| Compound | Symmetry | Case | Functional | Remark | Result | measured |
|---|---|---|---|---|---|---|
| AgInTe₂ | I4̄2d | - | DD-RSH-CAM | - | calculated band gap 1.1 eV | band gap = 0.95 eV (chalcopyrite) |
| EuZn₃In | I4mm | - | r2SCAN meta-GGA | - | lowest optical phonon at the zone centre (negative if imaginary) 38.09 cm⁻¹ | - |
| Ag2GeSiS4 | Fmm2 | - | DFT (PBEsol) | - | hole mass (harmonic mean over directions) 0.648 m_e; shear modulus (Hill average) 16.00 GPa; Young's modulus (Hill average) 43.78 GPa; Poisson's ratio (Hill average) 0.368; longitudinal speed of sound in a polycrystal 4.152 km/s | - |
| ZrPd₃Au₂ | Cmmm | -1% isotropic strain within the (001) plane | r2SCAN meta-GGA | - | lattice constant a 4.044 Å; lattice constant b 12.26 Å; lattice constant c 3.972 Å; density 13.56 g/cm³; mean distance to the nearest neighbour 2.826 Å; shortest distance from Pd to its first shell of neighbours 2.823 Å | - |
| FeB-type HfSi | Pnma | - | HISS | - | calculated band gap 0.0 eV | - |
| ScV₂Ga₄ | I4/mmm | - | HSE06 hybrid DFT | - | calculated band gap 0.0 eV | - |
| MgPb₂Sn₂Se₅ | Imm2 | - | WC | doubtful: it includes the strain energy of another functional's geometry | formation energy -0.6 eV per atom | - |
| Au4AgIn | C2/m | -0.8% uniaxial strain along [001] | PET-OMAD-S (machine-learned potential) | - | lowest optical phonon at the zone centre (negative if imaginary) 55.98 cm⁻¹ | - |
| AuSbF₆ | R3̄ | - | BLYP | doubtful | hole mass (harmonic mean over directions) 5.609 m_e | - |
| LaRhSi | P4/nmm | - | DFT (PBEsol) | - | volume 20 Å³ per atom | - |
| In4NP3 | P-4m2 | - | SG4 | - | formation energy 0.0 eV per atom | - |
| Ba₂CuO₃ | Immm | +1% strain applied along the [001] axis | r2SCAN meta-GGA | - | density of states within about 0.2 eV of the Fermi level 0.116 states/eV per atom; energy relative to the unstrained cell 0.664 meV/atom; uniaxial stress, positive in tension 1.207 GPa | - |
| Ge | P4₂/mnm | - | HSE06 hybrid DFT | - | calculated band gap 1.6 eV | - |
| t-LaVO₄ | - | under an applied pressure of 4.5 GPa | r2SCAN meta-GGA | without LO-TO splitting | highest zone-center phonon frequency 910 cm⁻¹ | LaVO4 (monazite, P21/c) at ambient pressure: highest zone-centre phonon = 881 cm⁻¹ (infrared) |
| Ba₂Al₃Ge | P6̄m2 | - | DFT (PBEsol) | - | formation energy -0.3 eV per atom | - |
| chalcopyrite CuInS2 | I-42d | +3% biaxial strain in the (001) plane | r2SCAN meta-GGA | - | volume 22 Å³ per atom | unstrained CuInS2 (I-42d): volume = 21.22 Å³/atom (diffraction) |
| Mg3Pb4S7 | R-3m | +1.5% uniaxial strain along [0001] | DFT (PBEsol) | - | density of states within about 0.4 eV of the Fermi level 0.053 states/eV per atom; energy relative to the unstrained cell 1.237 meV/atom; uniaxial stress, positive in tension 1.204 GPa | - |
| Sc2HfVO | P4/mmm | on the lattice of Sc2HfNbO | r2SCAN+SOC | - | net magnetic moment 0.4 μB per atom | - |
| OsN2 | Pnnm | - | SevenNet-l3i5 (machine-learned potential) | without LO-TO splitting | highest zone-center phonon frequency 852 cm⁻¹ | - |
| SrPtP | P6̄m2 | - | DFT (PBEsol) | without LO-TO splitting | highest zone-center phonon frequency 317 cm⁻¹ | - |
| GeSnS₃Te | P3m1 | -1% isotropic strain within the (0001) plane | r2SCAN+D3(BJ) | - | lowest optical phonon at the zone centre (negative if imaginary) 25.49 cm⁻¹ | - |
| CdSb2 | I4122 | -1.5% biaxial strain in the (110) plane | DFT-LDA | - | volume 29 Å³ per atom | - |
| AgAlSe₂ | P3m1 | -0.5% isotropic strain within the (0001) plane | B3PW91 | - | calculated smallest direct gap 2.198 eV | unstrained AgAlSe2 (I-42d): band gap = 2.55 eV |
| Z-phase TaCrN | P4/nmm | +1% isotropic strain within the (100) plane | r2SCAN meta-GGA | - | density of states within about 0.2 eV of the Fermi level 0.338 states/eV per atom; energy relative to the unstrained cell 3.927 meV/atom; mean in-plane stress, positive in tension 5.654 GPa | - |
| KGeNO | Pmmn | - | r2SCAN meta-GGA | - | density 4.742 g/cm³; mean distance to the nearest neighbour 2.065 Å; lattice constant a 2.910 Å; lattice constant b 4.633 Å; lattice constant c 7.362 Å; mean distance from the K site to its 6 nearest neighbours 2.681 Å | - |
| Ta₂Ti₂Ru | I4/mmm | - | DFT (PBEsol) | without LO-TO splitting | highest zone-center phonon frequency 276 cm⁻¹ | - |
| Zr3Ag | Pm-3n | - | DFT (PBEsol) | - | formation energy -0.1 eV per atom | - |
| LaCoSn₅ | P4/mmm | - | r2SCAN meta-GGA | - | elastic constant C33 122.2 GPa; elastic constant C44 20.47 GPa; Poisson's ratio (Hill average) 0.324; longitudinal speed of sound in a polycrystal 3.717 km/s; transverse speed of sound in a polycrystal 1.896 km/s; elastic Debye temperature 219.3 K | - |
| SrAg₂Ga | R3̄m | - | r2SCAN meta-GGA | without LO-TO splitting | highest zone-center phonon frequency 166 cm⁻¹ | - |
| VNO5 | P4/nmm | - | PET-OMat-S+D3(BJ) (machine-learned potential) | - | volume 11 Å³ per atom | - |
| YAgOS | R3̄m | lattice fixed to that of YAgOSe | HSE06 hybrid DFT | - | calculated smallest direct gap 1.834 eV | - |
| Cs₃Au₃P₂ | R3̄m | - | r2SCAN meta-GGA | - | hole mass (harmonic mean over directions) 0.683 m_e | - |